MnCoNi6 [R-3m, rhombohedral] was studied in PBE, where its density of states within about 0.2 eV of the Fermi level equals 1.294 states/eV per atom, its spin polarisation near the Fermi level equals -39.27 % and its largest spin moment on one atom equals 3.163 μB. PbGe7 [Pmm2, orthorhombic] was studied in GFN1-xTB (tight binding), where its density of states within about 0.2 eV of the Fermi level equals 0.051 states/eV per atom. Within PBEsol, SnSi4CGe4 [R3m, rhombohedral] is found to have a density of states within about 0.2 eV of the Fermi level of 0.131 states/eV per atom. Within r2SCAN+rVV10, AlW3Mo4 [P2, monoclinic] (shear strain of +2.4% between the [010] and [100] directions) is found to have a density of states within about 0.2 eV of the Fermi level of 0.512 states/eV per atom. Within PBEsol, Hf2TiMoN4 [P4mm, tetragonal] (P = 3 GPa) is found to have a density of states within about 0.2 eV of the Fermi level of 0.476 states/eV per atom. B2 ScAg was studied in LDA, where its density of states within about 0.2 eV of the Fermi level equals 0.866 states/eV per atom, its mean Fermi velocity equals 4.332 10⁵ m/s, its shear modulus (Hill average) equals 31.43 GPa, its Young's modulus (Hill average) equals 85.51 GPa, its elastic constant C11 equals 122.6 GPa and its elastic constant C12 equals 91.73 GPa. Within PBE, Mg2ZrVS6 [R3, rhombohedral] is found to have a density of states within about 0.2 eV of the Fermi level of 0.480 states/eV per atom, a spin polarisation near the Fermi level of 100 % and a largest spin moment on one atom of 1.020 μB. Within r2SCAN, CaHg5 [P6/mmm] is found to have a density of states within about 0.2 eV of the Fermi level of 0.370 states/eV per atom. FeNiP [Pm, monoclinic] (+1% (010) biaxial strain) was studied in PBE (remark: doubtful), where its density of states within about 0.2 eV of the Fermi level equals 0.426 states/eV per atom and its spin polarisation near the Fermi level equals -54.03 %. rutile WO2 was studied in LAK (remark: doubtful), where its density of states within about 0.2 eV of the Fermi level equals 0.239 states/eV per atom. Within LDA, V3B4 [Immm, orthorhombic] (ε_biax = +1.6% in the (001) plane, all other strains zero) is found to have a density of states within about 0.2 eV of the Fermi level of 0.409 states/eV per atom, an energy relative to the unstrained cell of 9.869 meV/atom and a mean in-plane stress, positive in tension of 11.47 GPa. Within LDA, stannite Cu2MnSnS4 is found to have a density of states within about 0.2 eV of the Fermi level of 0.165 states/eV per atom, a spin polarisation near the Fermi level of 20.78 % and a largest spin moment on one atom of 3.964 μB. In experiments on it, the ordered moment is 4.28 μB (for Mn, at 2 K, by neutron diffraction, on a single crystal). Within PBEsol, ZnCdW2O6 [R32, rhombohedral] (-1.5% (0001) biaxial strain) is found to have a density of states within about 0.2 eV of the Fermi level of 0.417 states/eV per atom, an energy relative to the unstrained cell of 3.795 meV/atom and a mean in-plane stress, positive in tension of -3.438 GPa. Within PBE, a 2D slab of HfTaSe4 (in-plane ε_xx = ε_yy = +1.5%) is found to have a density of states within about 0.2 eV of the Fermi level of 0.399 states/eV per atom, an energy relative to the unstrained cell of 4.760 meV/atom and a mean in-plane stress, positive in tension of 1.262 N/m. CoNiSi2 [Pmn2_1, orthorhombic] (-1.5% (100) biaxial strain) was studied in PBEsol, where its density of states within about 0.2 eV of the Fermi level equals 0.336 states/eV per atom. Within PBEsol, a 2D slab of SnSeTe (fixed MoSeTe cell) (remark: doubtful) is found to have a density of states within about 0.2 eV of the Fermi level of 0.492 states/eV per atom. β1-Ni3Si was studied in LDA (remark: doubtful), where its density of states within about 0.2 eV of the Fermi level equals 0.428 states/eV per atom. Within PW91, hexagonal NiSb is found to have a density of states within about 0.2 eV of the Fermi level of 0.539 states/eV per atom and a mean Fermi velocity of 5.929 10⁵ m/s. Rh3Co2Al5 [C2/m, monoclinic] was studied in PBEsol, where its density of states within about 0.2 eV of the Fermi level equals 0.364 states/eV per atom. Within GFN1-xTB (tight binding), R8 Ge [R-3, rhombohedral] is found to have a density of states within about 0.2 eV of the Fermi level of 0.089 states/eV per atom and an energy relative to the lonsdaleite structure of 147.1 meV/atom. Within PBE, RuCo2Si6 [P-3m1, trigonal] is found to have a density of states within about 0.2 eV of the Fermi level of 0.370 states/eV per atom. Within TPSS, cubic LaFeO3 (P = 2 GPa) is found to have a density of states within about 0.2 eV of the Fermi level of 0.493 states/eV per atom, a spin polarisation near the Fermi level of -60.61 % and a largest spin moment on one atom of 2.554 μB. Experiment gives LaFeO3 (orthorhombic perovskite, Pnma) at ambient pressure an ordered moment of 4.6 μB (for Fe). IrGe [Pnma, orthorhombic] (-1% (001) biaxial strain) was studied in r2SCAN, where its density of states within about 0.2 eV of the Fermi level equals 0.504 states/eV per atom, its energy relative to the unstrained cell equals 3.239 meV/atom and its mean in-plane stress, positive in tension equals -3.006 GPa. Pt4GeSi [P-6m2] (at 2.5 GPa) was studied in PBEsol, where its density of states within about 0.2 eV of the Fermi level equals 0.471 states/eV per atom.